Calculated properties

## La2PdPt in Amm2
HSE06 hybrid DFT results
mean density of states in a window of roughly ±0.2 eV centred on E_F: 0.635 states/eV per atom
Fermi velocity averaged over the Fermi surface: 5.636 10⁵ m/s

## W7Ir in Pm-3
optB88-vdW results
remark: doubtful
mean density of states in a window of roughly ±0.2 eV centred on E_F: 0.645 states/eV per atom

## trigonal TiTa2WN4 in P3m1
r2SCAN meta-GGA results
mean density of states in a window of roughly ±0.2 eV centred on E_F: 0.244 states/eV per atom

## trigonal In3NAsSb in P3m1, +1% uniaxial strain along [1-100]
HSE12 results
mean density of states in a window of roughly ±0.2 eV centred on E_F: 0.130 states/eV per atom

## orthorhombic Ti5Cu in Cmmm
rev-vdW-DF2 results
mean density of states in a window of roughly ±0.2 eV centred on E_F: 1.568 states/eV per atom

## trigonal HfSnSe2Te2 in P-3m1
r²SCAN+rVV10 results
mean density of states in a window of roughly ±0.2 eV centred on E_F: 0.138 states/eV per atom

## orthorhombic CaLaNiCu in Amm2, -4.5% uniaxial strain along [001], other dimensions held
r2SCAN meta-GGA results
mean density of states in a window of roughly ±0.2 eV centred on E_F: 0.704 states/eV per atom
Fermi velocity averaged over the Fermi surface: 3.659 10⁵ m/s
E(ε) − E(0): 9.253 meV per atom
σ_uniaxial (tensile > 0): -3.096 GPa

## Mo2Si2C in P63/mmc
r2SCAN meta-GGA results
mean density of states in a window of roughly ±0.2 eV centred on E_F: 0.442 states/eV per atom

## Cd2Zn3Al in R-3m, on the lattice of Mg2Zn3Al
r2SCAN meta-GGA results
mean density of states in a window of roughly ±0.2 eV centred on E_F: 0.320 states/eV per atom
unscreened plasma energy averaged over polarisation directions: 8.378 eV
unscreened plasma energy in the basal plane: 8.351 eV
Drude plasma energy ħω_p along the c axis: 8.431 eV
⟨ρλ⟩ (orientational average): 8.243 10⁻¹⁶ Ω m²
ab-plane ρ × λ: 8.275 10⁻¹⁶ Ω m²

## tetragonal CaScTaPt2 in I-4m2
r2SCAN meta-GGA results
mean density of states in a window of roughly ±0.2 eV centred on E_F: 0.508 states/eV per atom
unscreened plasma energy averaged over polarisation directions: 2.848 eV
unscreened plasma energy in the basal plane: 2.785 eV
Drude plasma energy ħω_p along the c axis: 2.970 eV
⟨ρλ⟩ (orientational average): 23.89 10⁻¹⁶ Ω m²
ab-plane ρ × λ: 26.76 10⁻¹⁶ Ω m²

## tetragonal CuFeSb in P4/nmm
PBEsol+SOC results
mean density of states in a window of roughly ±0.2 eV centred on E_F: 0.480 states/eV per atom
maximum local spin moment: 2.419 μ_B
max. abs. orbital moment on a single atom: 0.083 μ_B
measured: ordered moment = 1.5 μB (for Fe, neutron powder diffraction)

## cubic ZrCoNi4 in F-43m, at 2.5 GPa
r2SCAN meta-GGA results
mean density of states in a window of roughly ±0.2 eV centred on E_F: 0.648 states/eV per atom
spin polarization near E_F: -45.59 %
maximum local spin moment: 1.835 μ_B

## RbMoSeO6 in P312, +2% uniaxial strain along [11-20]
WC results
mean density of states in a window of roughly ±0.2 eV centred on E_F: 0.201 states/eV per atom

## tetragonal CaAg2GaGe in I4mm
DFT (PBEsol) results
mean density of states in a window of roughly ±0.2 eV centred on E_F: 0.427 states/eV per atom
Hill shear modulus: 23.52 GPa
Hill-averaged Young's modulus: 63.80 GPa
second-order elastic constant C11: 106.1 GPa
second-order elastic constant C12: 38.59 GPa
second-order elastic constant C13: 69.40 GPa

## hexagonal Nb2BAs in P63/mmc
r2SCAN meta-GGA results
mean density of states in a window of roughly ±0.2 eV centred on E_F: 0.278 states/eV per atom

## LaAu2Ag2 in I4/mmm
r2SCAN meta-GGA results
mean density of states in a window of roughly ±0.2 eV centred on E_F: 0.418 states/eV per atom
unscreened plasma energy averaged over polarisation directions: 4.885 eV
unscreened plasma energy in the basal plane: 4.446 eV
Drude plasma energy ħω_p along the c axis: 5.661 eV
⟨ρλ⟩ (orientational average): 15.44 10⁻¹⁶ Ω m²
ab-plane ρ × λ: 18.40 10⁻¹⁶ Ω m²